Simulation summary

Pt3Pb2TeS (space group R3m) | PET-OMAD-S (machine-learned potential) (remark: doubtful: it relaxed to a cell whose proportions differ from the given one's by over 8%) | cell volume per atom 21.9 Å3/atom
NbTiN$_2$ (space group I4$_1$/amd) | PBEsol | cell volume per atom 10.0 Å3/atom
NbW2MoSi8 (space group Cmmm), +3% biaxial strain in the (100) plane | PET-OMat-S (machine-learned potential) | cell volume per atom 14.6 Å3/atom
stishovite (SiO2) (space group P42/mnm), at 5 GPa | rigid-ion Morse (force field) | cell volume per atom 8.2 Å3/atom; vs observed: SiO2 (P42/mnm) at ambient pressure: volume = 7.76 Å³/atom (diffraction)
MoWSe$_4$ (space group Pmma), (100)-plane biaxial strain: +1% | GFN1-xTB (tight binding) | cell volume per atom 19.7 Å3/atom
Cd$_2$OS (space group P3m1), (0001)-plane biaxial strain: +2.4% | PBEsol | cell volume per atom 20.5 Å3/atom
GaYN$_2$ (space group P3m1) | MACE-MPA-0 (machine-learned potential) | cell volume per atom 15.3 Å3/atom
Pd$_3$Co$_7$ (space group P3m1), under uniaxial strain of -1% in the [1-100] direction | MEAM (force field) | cell volume per atom 12.3 Å3/atom
PdNi2 (space group P63/mmc), at 2.5 GPa | MEAM (force field) | cell volume per atom 12.6 Å3/atom
ZnHg$_3$Te$_4$ (space group P-4m2), (001)-plane biaxial strain: -1.2% | PET-OMAD-S (machine-learned potential) | cell volume per atom 32.6 Å3/atom
YGaO$_3$ (space group P3m1) | MACE-MPA-0+D3(BJ) (machine-learned potential) | cell volume per atom 12.6 Å3/atom
Zr$_2$CaPbO$_6$ (space group Cmmm) | PBEsol | cell volume per atom 13.5 Å3/atom
Pt3TeSe5 (space group P3m1), +2.4% biaxial strain in the (0001) plane | r²SCAN+D3(BJ) | cell volume per atom 21.4 Å3/atom
PZT 50/50 (space group Pmm2) | LDA | cell volume per atom 13.2 Å3/atom
SnTiCa$_2$O$_6$ (space group P4/mmm) | SevenNet-0 (machine-learned potential) | cell volume per atom 12.6 Å3/atom
Er$_3$GdS$_5$Se (space group P2$_1$/m) | PBE+U | cell volume per atom 23.6 Å3/atom
diaspore (HAlO$_2$) | r²SCAN | cell volume per atom 7.4 Å3/atom; vs observed: volume = 7.38 Å³/atom (diffraction)
rock-salt PbSe (space group Fm-3m), -1% biaxial strain in the (111) plane | PBEsol | cell volume per atom 29.4 Å3/atom; vs observed: unstrained PbSe (Fm-3m): volume = 28.71 Å³/atom (diffraction)
Ti$_2$ZrHfSi$_4$ (space group Pm), under uniaxial strain of +1.5% in the [001] direction | PBE | cell volume per atom 16.4 Å3/atom
h-boron nitride (space group P6$_3$/mmc) | GFN1-xTB (tight binding) | cell volume per atom 9.2 Å3/atom; vs observed: volume = 9.04 Å³/atom (diffraction)
BiLi$_4$Ag$_2$Sb (space group P4/nmm), under uniaxial strain of +1% in the [100] direction | PET-OMat-S (machine-learned potential) | cell volume per atom 19.0 Å3/atom
WHfLi$_2$O$_6$ (space group R3), under uniaxial strain of +2.4% in the [0001] direction | SevenNet-0 (machine-learned potential) | cell volume per atom 11.2 Å3/atom
SiGe$_5$ (space group I-4m2), under an applied pressure of 1.5 GPa | Tersoff (force field) | cell volume per atom 21.8 Å3/atom
Nb$_2$TaHfN$_4$ (space group P3m1) | r²SCAN | cell volume per atom 11.1 Å3/atom